Calculated properties

r²SCAN+rVV10 predicts that the point defect V_Ag[0] in AgIn3Se5 (silver indium selenide) in P1 (in the silver-rich limit) has a defect formation energy of 1.19 eV.

r²SCAN+rVV10 gives the (210) surface plane of zinc-blende indium antimonide in F-43m a surface energy of 0.66 J/m2.

r2SCAN gives the (0001) surface plane of B4C2Ti3 in R-3m a surface energy of 1.03 J/m2.

r²SCAN+rVV10 gives sodalite-type tetracalcium trialuminate an electrons' distance to the next band at their edge of 2.42 eV, a holes' least distance to the next band, among the states near their edge of 0.00 eV, a distance from the holes' edge to the other spin's of 0.00 eV and a holes' distance to the next band at their edge of 0.00 eV.

HSE06 predicts that BCuS4Zn2 in I-42m has a net moment of 0.00 μB/atom.

r²SCAN+D4 predicts that Br12Mo6S14Ti in R-3m has a bulk modulus of 22 GPa.

HSE06 predicts that MnWO4 in P2/c has a volume of 11.6 Å³/atom. Experiment gives it a volume of 11.58 Å³/atom (diffraction).

r²SCANh gives Al11GeN18Y6 in P1 a volume of 12.4 Å³/atom.